First-principles data

When NiPtFeMn [Cmmm] (external pressure of 1.5 GPa) is calculated with DFT (LDA) (remark: doubtful), the total magnetic moment per atom is 0.8 μ_B/atom. We ran DFT-PBE on ZrO2 (zirconium dioxide) [P42/nmc] (under uniaxial strain of +0.5% in the [001] direction) and found that its computed band gap E_g is 4.1 eV. In experiments on unstrained ZrO2 (tetragonal, P42/nmc), the band gap is 5.8 eV. We ran DFT-PBEsol on CoMgF4 [Cmmm] and found that its ΔH_f is -2.6 eV/atom. We ran DFT-PBEsol on Mo3TiC4 [C2/m] (biaxially strained by -0.5% in the (001) plane) and found that its lattice parameter a is 10.13 angstrom, its b-axis length is 3.019 angstrom, its c-axis lattice parameter is 5.301 angstrom, its ρ is 7.995 g/cc, its mean nearest-neighbour distance is 2.134 angstrom and its d_min(Mo–first shell) is 2.125 angstrom. When SnRuSr2O6 [P4/mmm] (external pressure of 8 GPa) is calculated with DFT-PBE (remark: not the ground state), the relative change in volume ΔV/V_0 is -4.633 %. We ran DFT-PBEsol on Ga3P2Sb [P3m1] (remark: without LO-TO splitting) and found that its ω_max(Γ) is 357 1/cm. When Ga3P2Sb (alloy, F-43m) is measured, the highest zone-centre phonon is 335 cm⁻¹ (film, Raman scattering). We ran DFT-PBEsol on a 2D form of SnPbNF (both in-plane lattice constants changed by +2.4%) and found that its EA is 4.8 eV. We ran DFT-r2SCAN on MoAs2 (molybdenum diarsenide) [C2/m] (sheared by +5.4% between the [001] and [010] axes) and found that its mean nearest-neighbour distance is 2.532 angstrom, its d_min(As–first shell) is 2.437 angstrom and its maximum distance from As to its first-shell neighbors is 2.976 angstrom. When LuGaN2 [R-3m] is calculated with DFT-PBEsol, the ρ is 10.13 g/cc, the mean nearest-neighbour distance is 2.215 angstrom, the lattice parameter a is 3.209 angstrom, the c-axis lattice parameter is 15.03 angstrom and the avg. NN distance at the Lu site (6 neighbors) is 2.283 angstrom. When SnMgSe2 [P4/nmm] is calculated with rVV10 (remark: doubtful: the gap is so narrow that the bands may be inverted), the electron effective mass m* is 0.33 m0. We ran PET-OMat-S (machine-learned potential) on Pb2SnSi3Ge6 [P31m] (biaxially strained by -2.4% in the (0001) plane) and found that its total energy per atom referenced to zero strain is 9.952 meV/atom and its average in-plane stress (tensile positive) is -2.530 GPa. When Zn3Hg5S7Se [P3m1] is calculated with PET-OMat-S (machine-learned potential) (remark: without LO-TO splitting), the ω_max(Γ) is 304 1/cm.